DFT results

vdW-DF2 predicts that ordered HgS$_{0.5}$Se$_{0.5}$ in P$\bar{4}$m2, No. 115 has a calculated E$_{gap}$ of 0.00 eV.
GGA-PBE gives CuCr$_2$Se$_4$ in Fd$\bar{3}$m, No. 227 (-0.8% uniaxial strain along [001]) a net magnetic moment μ of 0.74 μ_B/atom. In experiments on unstrained CuCr2Se4 (Fd-3m), the net moment is 0.719 μB/atom (give or take 0.13, at 4.2 K, by magnetisation measurement).
PET-OMat-S (machine-learned potential) predicts that NaBi$_2$ in Fd$\bar{3}$m, No. 227 has a bulk modulus B of 32 GPa.
GGA-PBEsol predicts that YAlN$_2$ in P4/mmm, No. 123 has a directional harmonic mean hole mass ⟨1/m$_h$*⟩⁻¹ of 0.224 m₀, a VRH shear modulus G of 139.9 GPa, a polycrystalline Young's modulus (Hill) of 335.6 GPa, a C11 of 376.3 GPa and a C12 of 76.30 GPa.
r²SCAN gives B2 CoAl in Pm$\bar{3}$m, No. 221 (remark: doubtful: it includes the strain energy of another functional's geometry) a formation energy from the elements of -0.54 eV/atom. Measurements on CoAl (Pm-3m) find a formation enthalpy of -26.4 kcal/mol (298 K).
GGA-PBE gives rocksalt SrTe a directional harmonic mean hole mass ⟨1/m$_h$*⟩⁻¹ of 0.345 m₀.
r²SCAN gives MgZnGa4O8 in F-43m a directional harmonic mean hole mass ⟨1/m$_h$*⟩⁻¹ of 2.427 m₀.
r²SCAN gives ordered Ta$_{0.5}$Nb$_{0.5}$As$_{0.5}$P$_{0.5}$ in Pmm2, No. 25 (remark: doubtful) an electronic density of states near the Fermi level (within about 0.2 eV) of 0.131 states/eV per atom.
GGA-PBEsol predicts that Ni$_2$Cu$_3$Al$_3$ in P4mm, No. 99 has an a-axis length of 3.059 Å, a lattice parameter c of 10.47 Å, a calculated density of 6.594 g/cm³, a mean nearest-neighbor separation of 2.464 Å, a shortest Al nearest-neighbour distance of 2.407 Å and a longest Al–X distance (X = first-shell neighbor) of 3.059 Å.
r²SCAN gives AgCdN in P6$_3$/mmc, No. 194 (remark: doubtful) an electronic density of states near the Fermi level (within about 0.2 eV) of 0.114 states/eV per atom.
r²SCAN predicts that B2 RuAl in Pm$\bar{3}$m, No. 221 (at 3 GPa) has an a-axis length of 2.969 Å, a calculated density of 8.124 g/cm³, a mean nearest-neighbor separation of 2.571 Å, a shortest Ru nearest-neighbour distance of 2.571 Å, a longest Ru–X distance (X = first-shell neighbor) of 2.571 Å and a relative volume change of -1.300 %. Experiment gives RuAl (Pm-3m) at ambient pressure a = 2.992 Å (quoted from Fleischer et al.). Experiment gives RuAl (B2, Pm-3m) at ambient pressure a density of 7.95 g/cm³.
GGA-PBEsol gives TiO2-II in Pbcn (remark: doubtful: it includes the strain energy of another functional's geometry) a formation energy from the elements of -3.09 eV/atom. As measured, TiO2 (rutile, P42/mnm) has a formation enthalpy of -945 kJ/mol (298.15 K).
GFN1-xTB (tight binding) predicts that InGaAlP3 in Imm2 (remark: without LO-TO splitting) has a maximum zone-center phonon frequency (no LO-TO splitting) of 380 1/cm.
PBE+U gives SrNi2Ta2O9 in Cmc21 an a-axis length of 23.98 Å, a cell length b of 5.539 Å and a lattice parameter c of 5.517 Å.
PET-MAD-S 1.6 (machine-learned potential) gives wurtzite AlN in P6$_3$mc, No. 186 (+0.75% biaxial strain in the (0001) plane) an average volume per atom of 10.5 A^3/atom. In experiments on unstrained AlN (P63mc), the volume is 10.43 Å³/atom (diffraction).
GGA-PBEsol predicts that orthorhombic ZnSiN2 in Pna21 (-1.5% uniaxial strain along [100]) (remark: doubtful) has a directional harmonic mean hole mass ⟨1/m$_h$*⟩⁻¹ of 1.227 m₀.